Calculated properties

| Compound | Space group | System | experiment | Method | Electron affinity [eV] |
|---|---|---|---|---|---|
| MgCd<sub>2</sub>Se<sub>3</sub> | #119 | (100) surface, 4.3-Å-thick slab | - | HSE06@PBE | 3.48 |
| zincblende GaN | - | (110) surface, 9.6-Å-thick slab | GaN (wurtzite, P63mc): electron affinity 4.1 eV (298 K) | PBE0@PBE | 3.72 |
| NaYS2 | R-3m | (11-20) surface, 7.9 Å film | - | PBEsol | 2.64 |
| zincblende Si<sub>0.5</sub>Ge<sub>0.5</sub> | - | (110) surface, 5.9 Å layer with hydrogen surface passivation | - | HSE06@PBE | 2.88 |
| ordered Sc<sub>0.5</sub>In<sub>0.5</sub>N | - | slab cut parallel to the (010) plane, ~8 Å thick ({110} of the parent cubic lattice), outermost Sc replaced by Y | - | r2SCAN | 3.48 |
| Sr2PbO4-type SnCd<sub>2</sub>O<sub>4</sub> | - | (010) surface, 15.2-Å-thick slab | - | PBE+D3 | 5.36 |
| low quartz (SiO<sub>2</sub>) | - | (0001) surface, 9.1-Å-thick slab | SiO2 (amorphous): electron affinity 0.9 eV (300 K, approximate) | PBEsol | 4.69 |
| orthorhombic GeS | - | ultrathin sheet, number of layers: 3 | GeS (Pnma): electron affinity 4.11 eV (photoemission ionisation energy minus band gap) | LDA | 3.91 |